First-principles data

In experiments on unstrained GaN (P63mc), the volume is 11.52 Å³/atom (diffraction). Tersoff (force field) predicts that zinc-blende GaN [F-43m] (+2.25% uniaxial strain along [111]) has a volume of 11.5 Å³ per atom.
PBEsol predicts that tetragonal CuZnO2 [P4/nmm] has a volume of 12.6 Å³ per atom.
In experiments on Y2O3 (Ia-3), the volume is 14.89 Å³/atom (diffraction). LDA gives rhombohedral yttrium oxide [R-3m] a volume of 20.4 Å³ per atom.
vdW-DF-C09 predicts that rhombohedral Zn3In2 [R-3m] has a volume of 19.9 Å³ per atom.
PBE+D3(BJ) predicts that beta-indium monoselenide [P63/mmc] has a volume of 29.5 Å³ per atom.
GFN1-xTB (tight binding) gives tetragonal ordered Zr0.2Ti0.8N [I4/m] (biaxial ε_∥ = -1%, (001) plane) a volume of 9.2 Å³ per atom.
PBEsol predicts that cubic CdMg2Sn [F-43m] has a volume of 22.8 Å³ per atom.
PBEsol gives tetragonal ordered SrCl0.4Br1.6 [P4/n] a volume of 29.8 Å³ per atom.
MACE-MPA-0 (machine-learned potential) predicts that tetragonal MgReSbBi [I4/mmm] has a volume of 22.8 Å³ per atom.
Experiment gives unstrained LiTaO3 (R3c) a volume of 10.56 Å³/atom (diffraction). PET-MAD-S 1.6 (machine-learned potential) gives ferroelectric LiTaO3 [R3c] (+1% uniaxial strain along [11-20]) a volume of 10.5 Å³ per atom.
MACE-MPA-0 (machine-learned potential) predicts that trigonal NbRu2Co3 [P3m1] has a volume of 13.3 Å³ per atom.
PBEsol predicts that trigonal Mo7RuN8 [P-3m1] (biaxial ε_∥ = -0.5%, (0001) plane) has a volume of 9.7 Å³ per atom.
rigid-ion Morse (force field) gives orthorhombic GeSi2O6 [C222] (under uniaxial strain of +3% in the [010] direction) a volume of 15.0 Å³ per atom.
PBEsol gives tetragonal InYAl2N4 [P-42m] a volume of 13.3 Å³ per atom.
PBE predicts that orthorhombic Sn3Si2C3 [Amm2] (P = 3 GPa) has a volume of 17.7 Å³ per atom.
r²SCAN predicts that hexagonal ordered Pd2Ge0.5Si0.5 [P-6] has a volume of 14.6 Å³ per atom.
PBE predicts that TaReMo2P4 [Pmm2] (+1% biaxial strain in the (001) plane) has a volume of 14.9 Å³ per atom.
PBE gives Cd2Zn4S3Te3 [Cm] a volume of 26.5 Å³ per atom.
r2SCAN+D3(BJ) predicts that Ag5PS4I2 [Amm2] (+2% biaxial strain in the (001) plane) has a volume of 23.7 Å³ per atom.
In the lab, CaTiO3 (Pnma) shows a volume of 11.18 Å³/atom (diffraction). PBEsol gives cubic calcium titanate [Pm-3m] a volume of 11.4 Å³ per atom.
PBE predicts that trigonal ordered CdSe0.5Te0.5 [P3m1] (biaxial ε_∥ = +0.8%, (0001) plane) has a volume of 33.3 Å³ per atom.
PET-OMat-S (machine-learned potential) predicts that Pt2Ni3Ge2Si3 [P3m1] has a volume of 15.5 Å³ per atom.
PBE predicts that tetragonal Cu2PbPAs [P4mm] (P = 6 GPa) has a volume of 19.6 Å³ per atom.
PET-OMat-S (machine-learned potential) gives hexagonal ordered MnSe0.5Te0.5 [P-6m2] (biaxial ε_∥ = +2.4%, (0001) plane) a volume of 21.8 Å³ per atom.